At the SevenNet-0 (machine-learned potential) level, Au3CuSn4 (space group C2/m) (+2% biaxial strain in the (001) plane) shows a volume of 22.9 Å³/atom.
At the PET-OMat-S (machine-learned potential) level, rhombohedral MgB₂ZrO₆ (space group R-3, No. 148) shows a volume of 10.2 Å³/atom.
At the PBE+D3(BJ) level, trigonal TiPt₃SSe₇ (space group P3m1, No. 156) (-1.2% biaxial strain in the (11-20) plane) shows a volume of 19.8 Å³/atom.
According to PET-OMat-S (machine-learned potential), tetragonal Nb₃P (space group I-42m, No. 121) (at 10 GPa) has a volume of 15.9 Å³/atom.
According to SevenNet-0 (machine-learned potential), trigonal Y₂PTe₂S (space group P-3m1, No. 164) (remark: doubtful: it relaxed to a cell whose proportions differ from the given one's by over 8%) has a volume of 25.6 Å³/atom.
At the DFT (PBEsol) level, Pt8GeSi7 (space group Pm) (-0.75% biaxial strain in the (010) plane) shows a volume of 15.0 Å³/atom.
According to PET-OMAD-S (machine-learned potential), cubic Ag₃Pt (space group Pm-3m, No. 221) has a volume of 16.1 Å³/atom.
According to DFT (PBE), KLaHf2O6 (space group I-42m) (+1.5% uniaxial strain along [001]) has a volume of 13.9 Å³/atom.
At the PBE+D3(BJ) level, orthorhombic ordered Sn₀.₅Si₀.₅O₂ (space group F222, No. 22) (-1% biaxial strain in the (001) plane) shows a volume of 17.1 Å³/atom.
According to DFT (r2SCAN), In (space group Im-3m) has a volume of 26.5 Å³/atom. Experiment gives In (I4/mmm) a volume of 26.14 Å³/atom (diffraction).
According to rev-vdW-DF2, orthorhombic GaB₇N₈ (space group Imm2, No. 44) has a volume of 9.8 Å³/atom.
At the DFT (PBE) level, monoclinic scandium aluminate (space group Cm, No. 8) shows a volume of 11.5 Å³/atom. In experiments on ScAlO3 (Pnma), the volume is 9.30 Å³/atom (283 K, diffraction).
At the PET-OMat-S (machine-learned potential) level, kalsilite (KAlSiO₄) (space group P6₃, No. 173) (+2% biaxial strain in the (0001) plane) shows a volume of 15.5 Å³/atom. When unstrained KAlSiO4 (P63) is measured, the volume is 14.32 Å³/atom (diffraction).
At the PET-OMat-S (machine-learned potential) level, cubic Cu₂SiO₄ (space group Fd-3m, No. 227) shows a volume of 9.8 Å³/atom.
At the DFT (PBE) level, cubic CsHgCl3 (space group Pm-3m) (+0.75% uniaxial strain along [110]) shows a volume of 31.6 Å³/atom. In experiments on unstrained CsHgCl3 (Pm-3m), the volume is 32.20 Å³/atom (diffraction).
According to PET-MAD-S 1.6 (machine-learned potential), SnO2 (space group Fd-3m) has a volume of 28.4 Å³/atom. When SnO2 (P42/mnm) is measured, the volume is 11.91 Å³/atom (diffraction).
According to PET-OMAD-S (machine-learned potential), ReO3-type tungsten(VI) oxide (+0.8% biaxial strain in the (111) plane) has a volume of 13.9 Å³/atom. Measurements on unstrained WO3 (P21/c) find a volume of 13.24 Å³/atom (diffraction).
According to PET-OMat-S (machine-learned potential), trigonal ordered Ga₀.₅Al₀.₅N (space group P3m1, No. 156) (+1.5% biaxial strain in the (0001) plane) has a volume of 11.4 Å³/atom.
At the PET-MAD-S 1.6 (machine-learned potential) level, cubic GeNiSi (space group F-43m, No. 216) (-2% biaxial strain in the (001) plane) shows a volume of 13.8 Å³/atom.
According to DFT (PBE), orthorhombic SrCoOS (space group Pmmm, No. 47) (at 6 GPa) has a volume of 17.0 Å³/atom.
At the GFN1-xTB (tight binding) level, orthorhombic Si₂CGe (space group Pmn2₁, No. 31) (-1.5% biaxial strain in the (001) plane) shows a volume of 15.9 Å³/atom.
At the optB88-vdW level, SnMgO2 (space group P4mm) shows a volume of 17.9 Å³/atom.
According to DFT (PBE), tetragonal HfTiZr₂O₈ (space group I-42m, No. 121) (+1.5% uniaxial strain along [001]) has a volume of 11.3 Å³/atom.
According to r2SCAN+D4, demicheleite-(I) (bismuth sulfoiodide) has a volume of 31.5 Å³/atom. When BiSI (Pnma) is measured, the volume is 29.62 Å³/atom (diffraction).
According to PET-OMat-S (machine-learned potential), orthorhombic thallium(I) chloride (space group Cmcm, No. 63) (-0.5% biaxial strain in the (100) plane) has a volume of 33.2 Å³/atom. Experiment gives unstrained TlCl (Pm-3m) a volume of 29.68 Å³/atom (diffraction).
At the EAM (force field) level, rhombohedral Co₃PtPd₈Ni₄ (space group R3m, No. 160) (at 8 GPa) shows a volume of 12.9 Å³/atom.
At the SevenNet-0+D3(BJ) (machine-learned potential) level, rhombohedral As₂Sb₂SeTe₅ (space group R3m, No. 160) shows a volume of 28.3 Å³/atom.
According to DFT (r2SCAN), orthorhombic ordered Hf₀.₈Ti₀.₂C (space group Immm, No. 71) (+1.6% biaxial strain in the (100) plane) has a volume of 12.3 Å³/atom.
According to rigid-ion Morse (force field), ilmenite-type magnesium metagermanate (space group R-3, No. 148) has a volume of 9.9 Å³/atom. When it is measured, the volume is 9.67 Å³/atom (diffraction).
At the PET-OMat-S (machine-learned potential) level, monoclinic ordered Ge₀.₅Sn₂.₅N₄ (space group Pm, No. 6) shows a volume of 16.1 Å³/atom.
According to GFN1-xTB (tight binding), hcp Pt (space group P63/mmc) (remark: doubtful: it relaxed to a cell whose proportions differ from the given one's by over 8%) has a volume of 17.7 Å³/atom. Experiment gives Pt (Fm-3m) a volume of 15.08 Å³/atom (diffraction).
According to PBE+D3(BJ), MgZnO2 (space group Pmn21) (-0.5% biaxial strain in the (001) plane) has a volume of 12.6 Å³/atom.